* orthorhombic Sn₃TiO₈ [Immm]: r2SCAN meta-GGA mean electron mass 1.37 m_e
* orthorhombic BaGe₂O₅ [Cmce]: r²SCAN, without spin-orbit coupling, over all directions mean electron mass 0.33 m_e
* Li2ZrCl6 [P-31m]: r²SCAN+rVV10, without spin-orbit coupling, over all directions mean electron mass 5.00 m_e
* monoclinic Na₄P₂S₆ [C2/m]: r2SCAN meta-GGA mean electron mass 0.67 m_e
* Si2BP [I-42d]: HSE06 with spin-orbit coupling where it matters, over all directions mean electron mass 0.32 m_e
* rhombohedral Pb₃CaTe₄ [R3̄m]: r²SCAN+rVV10, without spin-orbit coupling, over all directions mean electron mass 0.27 m_e
* hexagonal ZnTe [P6₃mc]: HSE06 with spin-orbit coupling where it matters, over all directions mean electron mass 0.13 m_e; vs lab value: ZnTe (F-43m): electron mass 0.13 m_e
* tetragonal Ga₄GeSb₂Te [I4̄2m]: HSE06 with spin-orbit coupling where it matters, over all directions mean electron mass 0.09 m_e